## tetragonal AlBNa2Se4 (I-4)
HSE06 results
computed E_g (direct): 3.701 eV
directionally averaged hole effective mass (harmonic mean): 0.503 m₀

## monoclinic InLa2O6Sc (P2_1/c), pressurized to 9 GPa
HSE06 results
average electron effective mass: 0.59 m₀

## NbSnS2Se2 (P-3m1), -0.5% biaxial strain in the (0001) plane
r²SCAN+D3(BJ) results
V/N: 22.2 Å^3/atom

## delafossite silver indium oxide, [11-20]–[0001] shear strain: +3.6%
r²SCAN50 results
computed E_g (direct): 5.734 eV
observed: unstrained AgInO2 (3-layer polytype, R-3m): smallest direct gap 3.0 eV (powder, diffuse reflectance)